Crystal, Symmetry, Case, Method, Remark, Result, experimental value
MnCoSb2, P-3m1, -, r2SCAN+rVV10, -, density 7.93 g/cm³; energy above competing phases 6 meV/atom; cohesive energy 3.70 eV/atom; states at Fermi level 0.32 per eV per atom, -
Cs2CuTaS4, C2, -, r2SCAN+rVV10, -, density 4.42 g/cm³; energy above competing phases -18 meV/atom; cohesive energy 4.61 eV/atom, -
Li2MgSi, P-43m, -, DFT-HSE06, -, computed least direct gap 0.60 eV; density 1.73 g/cm³; energy above competing phases -23 meV/atom, -
La2Ir5PbB2, P4/mbm, -, DFT-r2SCAN, -, magnetic moment 0.00 μB per atom, -
CsYMgF6, Imma, -, DFT-r2SCAN, -, density 3.69 g/cm³; energy above competing phases 39 meV/atom; cohesive energy 5.22 eV/atom, -
Ti3Pd5, P4/mmm, -, DFT-r2SCAN, -, volume 15.3 Å³ per atom, -
Li2Be9H20, I-4, -, DFT-r2SCAN, -, formation energy -0.13 eV per atom, -
La2O2Se, P-3m1, -, DFT-HSE06, -, computed least direct gap 3.63 eV, -
Sr2BiH, P4/mmm, -, r2SCAN+rVV10, -, volume 30.9 Å³ per atom, -
CrTi3N3, P4/mmm, -, DFT-r2SCAN, -, density 5.46 g/cm³; cohesive energy 6.17 eV/atom; states at Fermi level 0.316 per eV per atom, -
Li2WO4, I-42d, -, DFT-HSE06, -, computed least direct gap 6.55 eV, -
NpOS, P4/nmm, -, DFT-r2SCAN, -, formation energy -2.85 eV per atom, -
BaCa(SO4)2, P-3m1, -, DFT-r2SCAN, -, volume 15.9 Å³ per atom, -
Zr2CrFeGe2, P21/m, "double counting: fixed, kelvin: 600", PBEsol+DMFT at 600 K with a fixed double counting, -, "magnetic ions' share of the states at the poorer edge of the gap by DMFT, taken as 0 if there is no gap or a wide band sets it 0.0 %", -
NaMnO2, Cm, -, r2SCAN+U, -, largest atomic moment 3.32 μB; magnetisation 0.00 T; lead of parallel spins over the best other order -50 meV per magnetic atom, "NaMnO2 (C2/m): ordered moment 2.92 μB (for Mn, neutron powder diffraction)"
Rb2LiTlF6, Fm-3m, -, PBE0, -, computed band gap 6.33 eV, -
Na6OTe2, P-3m1, -, DFT-r2SCAN, -, computed band gap 2.01 eV, -
BiAs3Te6, R-3m, -, r2SCAN+rVV10, -, computed band gap 0.35 eV, -
MnS, P42/mnm, -, r2SCAN+rVV10, -, largest atomic moment 4.09 μB; magnetisation 0.00 T; lead of parallel spins over the best other order -209 meV per magnetic atom, "MnS (α, Fm-3m): ordered moment 5 μB (for Mn, 4.2 K)"
NaCaSbO4, P2/m, -, DFT-r2SCAN, -, computed least direct gap 2.85 eV, -
IrVO4, P-421m, -, r2SCAN+rVV10, -, density 8.41 g/cm³; energy above competing phases 16 meV/atom; cohesive energy 5.81 eV/atom; states at Fermi level 0.13 per eV per atom, -
LiBaCl3, R-3c, -, PBE0, -, computed least direct gap 7.13 eV; density 3.47 g/cm³, -
Fe3TiO6, P1, -, r2SCAN+U, -, density 4.99 g/cm³; energy above competing phases 34 meV/atom, -
K3BP2, C2/c, -, DFT-HSE06, -, computed band gap 2.41 eV, -
NaNiBO3, P213, -, r2SCAN+U, -, "mean linear thermal expansion at 300 K in the full quasi-harmonic approximation by r2SCAN+U 20.9 10⁻⁶/K; share of the positive part of the expansion at 300 K that modes with a negative Grüneisen parameter cancel, by r2SCAN+U 0.0 %", -
Cs2Co2O5, P63, -, r2SCAN+U, -, density 3.93 g/cm³; energy above competing phases 106 meV/atom, -
Sr2SeS, R-3m, -, DFT-HSE06, -, computed least direct gap 3.73 eV, -
Ba12Cr10O25(BO3)2, R3, -, r2SCAN+U, the magnetic order is undecided, magnetic moment 0.00 μB per atom, -
Rb2Ni2(SeO3)3, R3m, -, r2SCAN+U, -, volume 14.9 Å³ per atom, -
CsNaThF6, P-3, -, DFT-r2SCAN, -, computed band gap 7.37 eV, -
Sc4Be3Ge4, C2/m, -, DFT-r2SCAN, -, magnetic moment 0.00 μB per atom, -
CoMnAsO6, P42nm, -, DFT-PBE, -, formation energy -1.25 eV per atom, -